Q: What does hybrid DFT (HSE06) give for ordered Mg₀.₅Zn₀.₅O (Pmn2₁, No. 31)?
A: The calculated E_gap is 3.46 eV.
As measured, Mg0.5Zn0.5O (alloy, P63mc) has a band gap of 4.5 eV (film).

Q: What does TASK give for NaMgAs (P4/nmm, No. 129) (at 0.5 GPa)?
A: The calculated E_gap is 3.03 eV.

Q: What does PET-OMAD-S (machine-learned potential) give for Sr₂NbTiO₆ (P4/mmm, No. 123) (-2% uniaxial strain along [001])?
A: The E(ε) − E(0) is 5.286 meV per atom and the uniaxial tensile stress (negative in compression) is -6.928 GPa.

Task: estimate the RPBE result for a 2D slab of Pt₃SeS₅ (+2.25% biaxial strain in its plane).
Answer: calculated E_gap 1.66 eV

Q: What does DFT (PBEsol) give for ordered Ta₀.₅Nb₀.₅Sb (Pc, No. 7)?
A: The average Sb-site bond length (6 nearest neighbors) is 2.781 Å.

Q: What does DFT (r2SCAN) give for TiMoN₂ (Cc, No. 9) (-1.5% biaxial strain in the (100) plane)?
A: The lattice constant a is 5.841 Å, the unit-cell parameter b is 9.873 Å, the lattice constant c is 5.429 Å, the calculated density is 7.291 g/cm^3, the avg. NN distance rNN is 2.117 Å and the shortest N–neighbor distance in the first coordination shell is 2.098 Å.

Q: What does DFT (PBEsol) give for ordered In₀.₂₅Ga₀.₅Al₀.₂₅Sb (Pmm2, No. 25) (-2.4% biaxial strain in the (001) plane, other dimensions held)?
A: The harmonic mean of the directional hole effective masses is 0.072 mₑ, the E(ε) − E(0) is 13.29 meV per atom and the mean in-plane stress (negative in compression) is -3.037 GPa.

Q: What does HSE06@PBE give for LiO (P6̄2m, No. 189)?
A: The calculated E_gap is 4.33 eV.
In the lab, LiO (P63/mmc) shows an optical gap of 3.0 eV (powder, 295 K, UV/Vis diffuse reflectance).

Q: What does mBJ give for HfZr₂SiO₈ (Pmm2, No. 25)?
A: The effective mass of electrons is 0.52 mₑ.

Q: What does DFT (LDA) give for Mg₂HfPbO₆ (Amm2, No. 38) (remark: doubtful)?
A: The harmonic mean of the directional hole effective masses is 0.995 mₑ.

Q: What does DFT (PBEsol) give for Nb₂CN (P4/mmm, No. 123) (-0.5% biaxial strain in the (001) plane)?
A: The density of states within about 0.2 eV of the Fermi energy is 0.425 states/eV per atom, the ⟨vF⟩ is 7.951 10⁵ m/s, the E(ε) − E(0) is 1.397 meV per atom and the mean in-plane stress (negative in compression) is -3.885 GPa.

Q: What does DFT (r2SCAN) give for orthorhombic ZnSb (-1% uniaxial strain along [100])?
A: The E(ε) − E(0) is 0.631 meV per atom and the uniaxial tensile stress (negative in compression) is -0.838 GPa.

Q: What does PET-OMat-S (machine-learned potential) give for LiPd₂FeO₄ (C2/m, No. 12)?
A: The lowest optical-branch frequency at the BZ center (negative for an imaginary mode) is 103.2 1/cm.

Q: What does DFT (PBEsol) give for a 2D slab of In₅GaTe₄Se₂ (+1% biaxial strain in its plane)?
A: The EA is 4.09 eV.

Q: What does DFT (PBE) give for La₂YAl₃O₉ (P3̄m1, No. 164)?
A: The volume is 10.8 Å^3/atom.

Task: estimate the DFT (PBEsol) result for Pb₃Ti₂SnO₉ (Pm, No. 6) (+2% biaxial strain in the (001) plane) (remark: doubtful).
Answer: effective mass of electrons 3.08 mₑ

Task: estimate the PET-OMat-S (machine-learned potential) result for ScZn₃Ag₄ (Im3̄m, No. 229).
Answer: formation enthalpy -0.04 eV per atom

Q: What does SCAN give for Be₄TeO₇ (F4̄3m, No. 216) (at 12 GPa)?
A: The calculated E_gap is 2.53 eV.

Q: What does DFT (r2SCAN) give for IrNiO4 (Cmmm)?
A: The calculated band gap on the k-point mesh, which may exceed the true gap (0 if below 0.1 eV) is 0.00 eV.

Q: What does DFT (r2SCAN) give for α-NbPd₃?
A: The density of states within about 0.2 eV of the Fermi energy is 0.452 states/eV per atom and the ⟨vF⟩ is 4.752 10⁵ m/s.

Task: estimate the DFT (PBEsol) result for zincblende InSb (+2.4% uniaxial strain along [111], other dimensions held).
Answer: E(ε) − E(0) 4.700 meV per atom and uniaxial tensile stress (negative in compression) 1.813 GPa

Q: What does optB88-vdW give for W2Se3Te (Pmm2) (remark: doubtful)?
A: The harmonic mean of the directional hole effective masses is 0.937 mₑ.

Task: estimate the PET-OMAD-S+D3(BJ) (machine-learned potential) result for In3GaSe4 (P3m1).
Answer: GH 13.46 GPa, modulus of elasticity (Hill average) 35.90 GPa, elastic constant C11 72.06 GPa, elastic constant C12 28.17 GPa, elastic constant C13 17.61 GPa and elastic constant C33 57.02 GPa

Task: estimate the DFT (PBEsol) result for ordered Hf₀.₄Ti₀.₆N (R3̄m, No. 166) (+0.8% uniaxial strain along [0001]).
Answer: volume 10.2 Å^3/atom